When monoclinic SnTi8Ca3F40 in Cm, No. 8 is calculated with PBE0, the formation energy is -3.6 eV atom⁻¹.
In experiments on TaMn2 (C14 Laves, MgZn2-type, P63/mmc), the formation enthalpy is -43.51 kJ/mol (high-temperature direct synthesis calorimetry). We ran DFT (r2SCAN) on TaMn2 in Cm (no spin) and found that its formation energy is 0.1 eV atom⁻¹.
We ran DFT (r2SCAN) on tetragonal Ta5Ge2As in I4/mcm, No. 140 and found that its formation energy is -0.4 eV atom⁻¹.
We ran r2SCANh on CaMg7Ga16Si8As32 in I-42m and found that its formation energy is -0.4 eV atom⁻¹.
We ran DFT (r2SCAN) on cubic Al16Rh7Ti6 in Fm-3m, No. 225 and found that its formation energy is -0.8 eV atom⁻¹.
We ran DFT (r2SCAN) on KPd5As3 in Cmcm and found that its formation energy is -0.5 eV atom⁻¹.
Experiment gives MgSe (NaCl type (B1), Fm-3m) a formation enthalpy of -272 kJ/mol (298 K). We ran HSE06+D3 on wurtzite magnesium selenide and found that its formation energy is -1.4 eV atom⁻¹.
We ran DFT (r2SCAN) on orthorhombic CaScO4B in Pnma, No. 62 and found that its formation energy is -3.4 eV atom⁻¹.
We ran DFT (r2SCAN) on monoclinic PdCsAs in P2_1/c, No. 14 and found that its formation energy is -0.6 eV atom⁻¹.
We ran hybrid DFT (HSE06) on AgIn3As2Te2 in P-4m2 and found that its formation energy is -0.4 eV atom⁻¹.
We ran r2SCAN+U on tetragonal FeCd15Cu32O64 in I-4, No. 82 and found that its formation energy is -0.9 eV atom⁻¹.
We ran DFT (r2SCAN) on orthorhombic Zr3As2 in Pnma, No. 62 and found that its formation energy is -1.2 eV atom⁻¹.